Simulation summary

a-Ta2O5 with an OH site density of 4.7 sites/nm², bis(ethylcyclopentadienyl)ruthenium adsorbed on a full inhibitor layer of ethanol (bound by EtOH + OH* → C2H5O* + H2O; 4.7 per nm²), less one molecule per cell,, surface cell area 1.27 nm² / HSE06-D3(BJ)//r2SCAN+rVV10 (remark: not checked against measurements; one patch of a glass that a learned potential made; the slab has a lower form) / non-dissociative adsorption energy (negative if bound) -0.93 eV
InGaZnO4 in a low-density amorphous state at 5.24 g/cm³, O atom (bonded to 2 In and 1 Ga at 1.84 to 2.14 Å), undefected host, quenched structure no. 1 / HSE06 on r2SCAN geometries (remark: such values missed their lab check; a learned potential made the glass; the sign means little, as η is near 1) / oxygen-17 quadrupolar coupling C_Q 4.79 MHz
breaking of the Si–N bond by an aqueous HF2⁻ ion in a Si(OSiH3)(NH2)2-NHSiH3 cluster representing silicon oxynitride, explicit solvation by 3 further H2O, 1 mol dm⁻³ etchant, by an associative mechanism / PBE0-D3(BJ)/SMD//B3LYP-D4 (remark: this method missed its lab check) / ΔG(separated reactants → product complex) at 25 °C -40.4 kJ/mol
a free-standing (112) film of 8 cation layers cut from tetragonal (P42/nmc) Hf0.5Zr0.5O2, indexed on a 3.6 × 3.6 × 5.2 Å cell, Hf and Zr in alternate planes, with 1 × (O replaced by NH) on each face per 37 Å² cell / r2SCAN+rVV10 (remark: not checked against measurements; it may have no barrier to the lower form; rough, as the bare film leaves this phase; only metastable) / substitution energy relative to the clean slab, per O replaced by NH, with NH3 as reactant and H2O as by-product (negative if exothermic) 1.413 eV
amorphous InGaZnO_x (In/Ga/Zn molar ratio 2/1/1), O atom (bonded to 1 In, 1 Ga and 1 Zn; 3.25 Å from the defect) at an O vacancy (charge +2; the missing O was bonded to 1 In, 1 Ga and 1 Zn; nearest metals Ga at 2.1 Å, Zn at 2.1 Å, In at 2.3 Å, In at 3.7 Å and In at 3.8 Å) / r²SCAN (remark: such values missed their lab check; a learned potential made the glass) / oxygen-17 quadrupolar coupling C_Q 5.66 MHz / asymmetry parameter of the nuclear quadrupole interaction 0.39
Co(CO)4 adsorbate on the CoSi(100) slab with mixed Co–Si termination and a pre-existing Co adlayer of 20.5 atoms/nm², supercell area of 1.17 nm² / optB88-vdW//rev-vdW-DF2 (remark: the same calculation in rev-vdW-DF2 missed its lab check on clean surfaces; an adsorbed state may be short-lived; it may split as it lands) / ΔE_ads (negative for stable adsorption) -4.30 eV
a-InGaO (In:Ga = 1:1), O atom (neighbours Ga at 1.99 Å (which has 4 O), In at 2.06 Å (5 O), In at 2.18 Å (6 O), In at 2.22 Å (7 O); 2.48 Å from the defect) at interstitial H (charge -1; as H on metal; nearest metals Ga at 1.7 Å, In at 2.0 Å, In at 2.7 Å, Ga at 3.0 Å and In at 3.6 Å) / r²SCAN (remark: such values missed their lab check; a learned potential made the glass; usually not the lowest form at this charge) / oxygen-17 quadrupolar coupling C_Q -2.40 MHz / asymmetry parameter of the nuclear quadrupole interaction 0.78
5-coordinated surface site of GaF3 (01-12), reaction Ga* + 3 F* → Ga vacancy + GaF3(g) at a top Ga atom (originally bonded to 5 F), 2.01 nm² supercell / r2SCAN+rVV10 (remark: not checked against measurements) / energy to desorb the etch product 4.76 eV
tetragonal (P42/nmc) ZrO2 with Cd on 9.38% of the cation sites and compensating vacancies on 4.69% of the O sites, stress-free, one quasi-random Zr29Cd3O61 cell / HSE06 on r2SCAN+rVV10 geometries (remark: not checked against measurements; the polar phase is strongly distorted; the tetragonal cell is distorted, and is tetragonal only on average) / highest occupied level relative to that of the polar Pca2_1 phase, aligned at the anions -0.17 eV / conduction-band-minimum shift from the polar Pca21 phase's value, anion-aligned -0.11 eV
amorphous HfO2 with 6.7 F/nm², reaction Hf(acac)* + 3 F* → Hf vacancy + HfF3(acac)(g) at a top Hf atom (originally bonded to 5 F and 1 O), 1.19 nm² supercell / rev-vdW-DF2//r2SCAN+rVV10 (remark: not checked against measurements; a state may be metastable; one patch of a glass that a learned potential made; the surface is metastable, as it has a lower form) / energy to desorb the etch product 3.56 eV
gas-phase reaction Rh(hfac)(chd) + H2 → RhH(chd) + Hhfac, chd: 1,3-cyclohexadiene, hfac: hexafluoroacetylacetonato / CCSD(T)//PBE0-D3(BJ) (remark: not checked against measurements; the saddle lies below the separated products; oxidative addition wasn't searched) / apparent enthalpy barrier of the single step at 298 K, relative to infinitely separated reactants 111.7 kJ/mol
zinc-blende SiGe (F-43m), interstitial C, an ordered alloy, net spin 0 μB at charge 0 and 1 μB at charge -1 / HISS (remark: such values missed their lab check) / Franck–Condon shift dFC in charge state 0, from the geometry of charge state -1 0.15 eV / Huang–Rhys S of the final charge state 0 after a vertical transition at the geometry of charge state -1 8.9 / effective harmonic phonon energy of the q = 0 potential energy curve in the 0/-1 configuration coordinate diagram 17 meV / Franck–Condon shift dFC in charge state -1, from the geometry of charge state 0 0.07 eV / Huang–Rhys S of the final charge state -1 after a vertical transition at the geometry of charge state 0 4.9 / effective harmonic phonon energy of the q = -1 potential energy curve in the 0/-1 configuration coordinate diagram 13 meV
PdSi (palladium monosilicide) (No. 62), Pd vacancy / GGA-PBEsol (remark: the same calculation in r2SCAN missed its lab check on diffusion in compounds; a lower path may exist) / a-axis diffusion barrier 2.38 eV / Qa (E_f + Em), stoichiometric crystal at 300 °C 3.33 eV / migration barrier along c 2.38 eV / c-axis diffusion activation energy Q, E_f + Em, stoichiometric composition at 300 °C 3.33 eV
the gas-phase silylation IrCl(CO)3 + SiH4 → Ir(SiH3)(CO)3 + HCl / transition-state theory with Eckart tunneling on ωB97M-V//ωB97X-D3(BJ) (remark: not checked against measurements) / decadic logarithm of the reaction rate constant in cm³ per molecule per second at 100 °C in the high-pressure limit -22.6 / decadic logarithm of the reaction rate constant in cm³ per molecule per second at 200 °C in the high-pressure limit -20.6 / decadic logarithm of the reaction rate constant in cm³ per molecule per second at 300 °C in the high-pressure limit -19.2 / decadic logarithm of the reaction rate constant in cm³ per molecule per second at 400 °C in the high-pressure limit -18.2
CNH2* dissociation into NH2* and C* on the Al/Sc-terminated Al3Sc(111) surface / harmonic transition-state theory on r2SCAN+rVV10//rev-vdW-DF2 (remark: the same calculation in rev-vdW-DF2 missed its lab check on barriers; an adsorbed atom has sunk below the surface) / 300 °C reverse rate constant per site at unit coverages, log10(k/s⁻¹) -9.0
Si28B6P4O75 model of BPSG with three B and two P for every 14 Si, reaction P=O + HF → P(F)-OH of one molecule with one P=O bond, lowest value found among bonds of this type / r2SCAN+rVV10 (remark: this method missed its lab check on reaction energies; the glass is a bond-switching model) / ΔEr with respect to the isolated gas molecule and the empty glass host (exothermic if < 0) -0.61 eV
an isolated pair of neutral Ru and Te atoms, lowest electronic state found, spin-unrestricted / scalar-relativistic r2SCAN / expectation value of the total spin-squared operator S² at r = 0.35 Å 2.02 / expectation value of the total spin-squared operator S² at r = 0.4 Å 6.01 / expectation value of the total spin-squared operator S² at r = 0.45 Å 2.01 / expectation value of the total spin-squared operator S² at r = 0.5 Å 6.01 / expectation value of the total spin-squared operator S² at r = 0.6 Å 2.01 / expectation value of the total spin-squared operator S² at r = 0.7 Å 2.01
H/Si(111) at a coverage of one H on every top-layer Si atom, etch step (*Si)GeH2F → *SiF + GeH2(g) (GeH2 leaving), cell area 1.15 nm² / RPBE//r2SCAN+rVV10 (remark: r2SCAN+rVV10 missed its lab check on barriers; the products lie above the transition state; the saddle covers only part of the step) / energy barrier 1.41 eV / effective activation energy Ea,eff (largest rise from any state to any subsequent state, desorption included) 1.41 eV
interstitial F at the Σ7 (321)[-111] symmetric tilt grain boundary in CsCl-type NiAl, area per solute atom of 0.92 nm² / r²SCAN (remark: not checked against measurements) / Rice-Wang change in work of separation per solute atom, solute at its most stable site on either fracture surface (negative if embrittling) -2.68 eV / solute-induced change in work of separation, with the solute at its most stable site on either fracture surface -0.47 J/m^2 / segregation energy at the free surface for the solute in its preferred site on either fracture surface, zero at an interstitial site in bulk NiAl (negative = segregates) -4.56 eV
Ta- and N-doped o-HfO2 (Pca2₁), Ta on 12.5% of cation sites and N on 6.25% of anion sites, zero stress, single Hf28Ta4O60N4 SQS, homogeneous polarization switching via the tetragonal phase / GGA-PBEsol (remark: not checked against measurements; the tetragonal structure is distorted) / polarisation switching barrier 79.4 meV per formula unit / energy difference between the reversed and initial states at fixed dopant positions -0.4 meV per formula unit / spontaneous polarisation along c, taken as half the switched charge 55.2 μC/cm²
SiHF adsorbed on Rh(111) / rev-vdW-DF2 / shortest adsorbate-to-substrate Si–Rh bond distance 2.32 angstrom / F–Si bond length in the adsorbate 1.63 angstrom / Si–H bond length in the adsorbate 1.50 angstrom
wurtzite AlN co-doped with Mg (16.7% of cation sites) and Zr (16.7% of cation sites), stress-free, Al32Mg8Zr8N48 SQS supercell, one configuration / r2SCAN+rVV10 / cell volume per cation 22.95 Å3 / c/a 1.554 / average internal parameter u 0.3905
gas-phase reaction SiMe3(NC4H8) → SiMe3 + NC4H8, NC4H8: pyrrolidino / a collision-limit estimate on CCSD(T)//PBE0-D3(BJ) (remark: not checked against measurements) / log10 of an upper bound on the high-pressure rate constant in s⁻¹ at 200 °C -24.1 / log10 of an upper bound on the high-pressure rate constant in s⁻¹ at 300 °C -16.4 / log10 of an upper bound on the high-pressure rate constant in s⁻¹ at 400 °C -11.0
TaBr5 on Si-terminated TaSi2(10-12) / r2SCAN+rVV10//rev-vdW-DF2 (remark: the same calculation in rev-vdW-DF2 missed its lab check on binding energies; some starts fell apart, so it may be short-lived) / G_ads (harmonic), 10 Pa, 200 °C -0.77 eV / G_ads (harmonic), 10 Pa, 300 °C -0.48 eV / G_ads (harmonic), 10 Pa, 400 °C -0.19 eV
gaseous RuH(PF3)3, name: hydridotris(trifluorophosphine)ruthenium / ωB97X-D3(BJ) / Hirshfeld partial charge on ruthenium 0.09 e / Hirshfeld partial charge on hydrogen -0.10 e / least positive Hirshfeld charge on one trifluorophosphine ligand -0.01 e / most positive Hirshfeld charge on one trifluorophosphine ligand 0.01 e / Hirshfeld spin density on Ru 0.70 / Hirshfeld spin density on H 0.00
Ge(111), with one F on each top Ge atom, etch step (*Ge)3GeF + HF(g) → (*Ge)2GeF2 + *GeH (HF breaking the Ge-Ge back bond), 1.25 nm² cell / RPBE//r2SCAN+rVV10 (remark: not checked against measurements; a structure isn't fully relaxed) / energy of adsorption before reaction (negative = favourable) 0.13 eV / ΔE_rxn from isolated reactants to product 1.01 eV
aqueous conversion of [Ta(O2)2(OH)3]²⁻ (distorted pentagonal bipyramidal, singlet, ligand bound by 4 O) to [TaO(O2)2(OH)]²⁻ (pentagonal pyramidal, singlet, ligand bound by 4 O), balanced by liquid water; ligand, in any protonation state: peroxide / LC-ωPBE-D3(BJ)/SMD//B3LYP-D4 with no outer waters (remark: not checked against measurements) / ΔG⦵ at 25 °C 9.8 kJ/mol
beta-TiCu4, lattice parameters b < a < c / r²SCAN / a-axis lattice constant 4.479 angstrom / b-axis lattice constant 4.296 angstrom / cell parameter along the c axis 12.816 angstrom; vs observed: a = 4.53, b = 4.34, c = 12.92 Å (on the paper's own axes)
reaction Co(tmeda)* → Co(CH3N(CH2)CH2CH2N(CH3)CH3)* + H* on Al/Co-terminated CoAl(110), tmeda: tetramethylethylenediamine / harmonic transition-state theory on optB88-vdW//rev-vdW-DF2 (remark: the same calculation in rev-vdW-DF2 missed its lab check on barriers; the program warned about an electronic state) / log10 of the forward rate constant in s⁻¹ at 200 °C 3.3 / log10 of the forward rate constant in s⁻¹ at 300 °C 4.9 / log10 of the forward rate constant in s⁻¹ at 400 °C 6.1 / 300 °C reverse rate constant per site at unit coverages, log10(k/s⁻¹) 5.3
TiB2 (P6/mmm), Ru on B's site, rich limits set by the pure elements or spontaneous vacancies, ignoring other compounds / PBEsol on r2SCAN geometries (remark: not checked against measurements; may not be converged with the cell's size) / solution energy of Ru under Ti-rich conditions, relative to bulk Ru 5.87 eV / solution energy of Ru under B-rich conditions, relative to bulk Ru 7.57 eV
wurtzite AlN with Lu on 8.33% of the cation sites, (0001) film at +3% biaxial strain, one quasi-random Al44Lu4N48 cell, uniform polarization reversal through the layered hexagonal structure / r2SCAN+rVV10 (remark: not checked against measurements) / polarisation switching barrier 195.5 meV per formula unit / energy difference between the reversed and initial states at fixed dopant positions 0.3 meV per formula unit / spontaneous polarisation along c, taken as half the switched charge 112.9 μC/cm²
surface-hydroxylated m-ZrO2(-111) (4.5 OH_br/nm²), Mo atom (in ClMoO2; bonded to 2 O and Cl, and to 2 O of the surface) of the adsorbed product of the step O-H* + MoO2Cl2 → O-MoO2Cl* + HCl, surface coverage 0.75 nm⁻² / r2SCAN on r2SCAN+rVV10 geometries (remark: the product may have lower forms; less sure, as electrons probably drifted into a level that the hole pulls down) / Bader charge on Mo in the core-hole state, including the charge of the hole 2.30 e / core-hole-induced increase in the adsorbate's Bader electron count (overestimates CT) 0.62